First-principles data

crystal & symmetry & case & lab value & theory & remark & result \\
\hline
LaBiAl$_{2}$O$_{6}$ & I-42m, tetragonal & ε_[100] = -0.75%, uniaxial & - & PBEsol & - & elastic strain energy 0.635 meV/atom; uniaxial stress (tension positive) -2.300 GPa \\
CoCu & P6$_{3}$/mmc, hexagonal & - & - & PET-OMat-S (machine-learned potential) & - & ΔE$_{f}$ 0.14 eV atom⁻¹ \\
NbO$_8$Ti$_2$W & Pm & - & - & r2SCAN & doubtful: it includes the strain energy of another functional's geometry & ΔE$_{f}$ -2.81 eV atom⁻¹ \\
HfZrTiSe6 & - & sheet, +1.2% biaxial strain in its plane & - & vdW-DF-cx & - & electron affinity (EA) 5.40 eV \\
NbWV$_{2}$O$_{8}$ & P2/m, monoclinic & under uniaxial strain of +2% in the [100] direction, other dimensions fixed & - & PET-OMat-S (machine-learned potential) & doubtful: it relaxed to a cell whose proportions differ from the given one's by over 8% & elastic strain energy 3.530 meV/atom; uniaxial stress (tension positive) 4.814 GPa \\
InGaAlP$_{3}$ & C222$_{1}$, orthorhombic & - & - & MACE-MPA-0+D3(BJ) (machine-learned potential) & - & isotropic shear modulus μ (Hill approximation) 39.02 GPa; isotropic Young's modulus in the Voigt–Reuss–Hill (VRH) scheme 101.8 GPa; frequency of the highest optical mode at Γ in the computed cell 419.7 cm^-1; energy relative to the ordered Imm2 structure 3.167 meV/atom \\
Hg$_{3}$ZnS$_{3}$Se & Pm, monoclinic & - & - & r2SCAN & doubtful: the gap is so narrow that the bands may be inverted & hole conductivity effective mass (directional harmonic mean) 0.096 mₑ \\
bcc indium & - & - & - & PBEsol & - & average DOS within approximately ±0.2 eV of the Fermi level 0.452 states/eV per atom; mean Fermi velocity ⟨v$_{F}$⟩ 15.26 10⁵ m/s; C$_{11}$ 43.02 GPa; C$_{12}$ 44.87 GPa; C$_{44}$ 11.48 GPa \\
hexagonal CsMgCl3 & P63/mmc & - & band gap 8.5 eV & LDA & - & computed electronic band gap 5.43 eV \\
BiSb$_{3}$S$_{6}$ & - & nanosheet, uniaxially strained in-plane by +1%, normal to a shortest lattice vector & - & PBE & doubtful & ionization potential 5.42 eV \\
Pb$_{2}$ZrRuO$_{6}$ & Fm-3m, cubic & - & - & HSE06 & - & computed electronic band gap 0.00 eV \\
NaZn2 & P6/mmm & - & - & revPBE & - & average DOS within approximately ±0.2 eV of the Fermi level 0.325 states/eV per atom; mean Fermi velocity ⟨v$_{F}$⟩ 10.02 10⁵ m/s; isotropic shear modulus μ (Hill approximation) 23.69 GPa; isotropic Young's modulus in the Voigt–Reuss–Hill (VRH) scheme 58.62 GPa; C$_{11}$ 81.89 GPa; C$_{12}$ 16.85 GPa \\
La$_{2}$YAl$_{3}$O$_{9}$ & Cmmm, orthorhombic & at 3 GPa & - & PBEsol & - & unit cell dimension a 5.269 angstrom; cell length b 15.79 angstrom; c-axis length 3.722 angstrom; D$_{calc}$ 6.346 g cm⁻³; mean nearest-neighbour distance 2.007 angstrom; shortest Y–neighbor distance in the first coordination shell 2.572 angstrom \\
YErFeSe4 & Cmc21 & - & - & PBE & - & ΔE$_{f}$ -1.56 eV atom⁻¹ \\
zincblende gallium arsenide & - & biaxially strained by +1.5% in the (001) plane, cell otherwise fixed & - & GFN1-xTB (tight binding) & - & elastic strain energy 4.126 meV/atom; mean biaxial stress (tension positive) 1.758 GPa \\
Ta$_{2}$WMoSe$_{8}$ & P3m1, trigonal & - & - & LAK & - & average DOS within approximately ±0.4 eV of the Fermi level 0.320 states/eV per atom \\
B2 MnPd & Pm-3m, cubic & - & volume 15.63 Å³/atom (diffraction) & r2SCAN & not the ground state & volume per atom 15.0 Å3/atom \\
B2NP & Cm & -2.4% uniaxial strain along [001] & - & SevenNet-0+D3(BJ) (machine-learned potential) & - & volume per atom 9.1 Å3/atom \\
cubic perovskite calcium zirconate & - & - & CaZrO3 (Pnma): Young's modulus 180 GPa (ceramic) & PBE & - & isotropic shear modulus μ (Hill approximation) 84.92 GPa; isotropic Young's modulus in the Voigt–Reuss–Hill (VRH) scheme 215.4 GPa; C$_{11}$ 324.3 GPa; C$_{12}$ 70.43 GPa; C$_{44}$ 64.56 GPa \\
BYNO & Fm-3m, cubic & - & static permittivity 29 (ceramic, 300 K, at 4.9 GHz) & PBEsol & doubtful & static k value 80.9 \\
Co$_{3}$Ag$_{3}$In$_{2}$Bi$_{2}$ & Pmm2, orthorhombic & - & - & PBE & - & average DOS within approximately ±0.2 eV of the Fermi level 0.502 states/eV per atom; spin polarization P close to the Fermi level -33.70 %; maximum atom-resolved spin moment 1.252 μB \\
Sr$_{2}$TeCl$_{2}$ & Ibam, orthorhombic & - & - & PBE & - & effective mass of electrons 0.44 mₑ \\
ZrTiN$_{2}$ & P2/m, monoclinic & ε_[001] = +1.2%, uniaxial & - & r2SCAN & - & computed electronic band gap 0.00 eV \\
PtCrO$_{3}$ & R-3, rhombohedral & - & - & PBE+U & - & maximum atom-resolved spin moment 3.100 μB \\